DFT (LDA) predicts that Fe2P-type Pt₂Ge has a density of states within about 0.4 eV of the Fermi energy of 0.243 states/eV per atom. DFT (LDA) predicts that NiCr2O4 in I41/amd has a density of states within about 0.4 eV of the Fermi energy of 0.564 states/eV per atom, a spin polarization P close to the Fermi level of 93.18 % and a largest atomic spin magnetic moment of 2.567 μ_B. When NiCr2O4 (Fddd) is measured, the ordered moment is 1.83 μB (for Ni, 2 K, neutron powder diffraction). DFT-r2SCAN predicts that an iron dopant on a platinum site (Fe_Pt) in Pt1 Se1 Te1 in P3m1, no. 156 (1 out of 9) (remark: doubtful) has a density of states within about 0.4 eV of the Fermi energy of 0.306 states/eV per atom. DFT (LDA) gives Ni substituting for Mo in Mo in Im-3m (1 in 32) a density of states within about 0.4 eV of the Fermi energy of 0.734 states/eV per atom.